compound; space group; system; measured; functional; remark; volume per atom [Å3/atom]
Cs2AgSbBr6 double perovskite; Fm-3m; -; -; DFT (PBEsol); -; 34.1
KVO2S; P4mm; -; -; PET-OMat-S (machine-learned potential); -; 17.5
NbVO4; Cmmm; +2.25% [001] uniaxial strain; -; r2SCAN meta-GGA; -; 11.0
Ti3TaCo12; R-3m; under biaxial strain of +1.2% in the (0001) plane; -; MACE-MPA-0 (machine-learned potential); -; 12.0
Pd3Ag3Ge2; R-3m; at a pressure of 4 GPa; -; MACE-MPA-0 (machine-learned potential); -; 16.1
Ge2Sb2S5; Cm; +0.8% uniaxial strain along [001]; -; r2SCAN meta-GGA; doubtful: the cells may differ in a second way, such as a distortion that only some of them made, so their differences needn't come from the stated change; 24.0
MgTiO3; I4/mcm; -; MgTiO3 (R-3): volume = 10.25 Å³/atom (diffraction); MACE-MPA-0 (machine-learned potential); -; 10.7
Ti4NbN5; C2/m; -; -; GFN1-xTB (tight binding); -; 8.6
beta-SiBr4; -; +1.5% [001] uniaxial strain; unstrained SiBr4 (P21/c): volume = 33.91 Å³/atom (147 K, diffraction); r2SCAN+D3(BJ); -; 33.7
In; Im-3m; -; In (I4/mmm): volume = 25.49 Å³/atom (diffraction); DFT-LDA; -; 24.8
GeSi3; P3m1; -; -; DFT (PBE); -; 21.1
Zr3GeO8; P-43m; -; Zr3GeO8 (I-42m): volume = 10.91 Å³/atom (diffraction); MACE-MPA-0 (machine-learned potential); -; 11.2
LaMn2Si2; I4/mmm; +4.5% [110] uniaxial strain; unstrained LaMn2Si2 (I4/mmm): volume = 18.03 Å³/atom (diffraction); MACE-MPA-0 (machine-learned potential); -; 17.8
RuPt; P-6m2; at a pressure of 2 GPa; -; DFT (PBEsol); -; 14.1
Sb2S3; R-3m; -; Sb2S3 (Pnma): volume = 24.37 Å³/atom (diffraction); PBE+D3(BJ); -; 23.6
CuAu-type NiPt; -; -; -; DFT (PBE); -; 13.4
WPtGe; P-62m; -; -; SevenNet-0 (machine-learned potential); -; 15.7
LuScSi2O7; C2/c; C2 order with 33% unlike pairs; -; DFT (PBEsol); -; 12.0
MnTiO4; Cmmm; under biaxial strain of +2.4% in the (100) plane; -; CHGNet 0.3.0 (machine-learned potential); -; 10.7
TiMoS5; Pmn21; at 4 GPa; -; DFT (PBEsol); -; 19.6
B2 ScAl; -; -; -; DFT (PBE); -; 19.3
L12 HfAl3; -; -; -; DFT (PBEsol); -; 16.7
Cs2SnCdCl6; P4/mmm; -; -; DFT-LDA; -; 29.6
Al2PSb; P3m1; -; -; DFT (PBEsol); -; 24.5
rock-salt YbS; Fm-3m; -; volume = 22.87 Å³/atom (diffraction); DFT (PBE); doubtful; 22.6
SnPbGe2; P-4m2; -; -; MACE-MPA-0 (machine-learned potential); -; 30.3
Pb2SnS2Se; Cm; -; -; PET-OMat-S (machine-learned potential); doubtful; 27.4
K2SbNbO6; P4/mmm; -; -; SevenNet-0 (machine-learned potential); -; 13.3
GeSiO4; P21/c; -; -; PET-OMAD-S+D3(BJ) (machine-learned potential); -; 8.5
Cd2ZnS3; Imm2; at 3 GPa; -; DFT (PBE); -; 22.9
Cd2SeTe; R-3m; -; -; SevenNet-0 (machine-learned potential); -; 26.4
PdSeS; Pca21; under biaxial strain of +2% in the (001) plane; -; rev-vdW-DF2; -; 19.9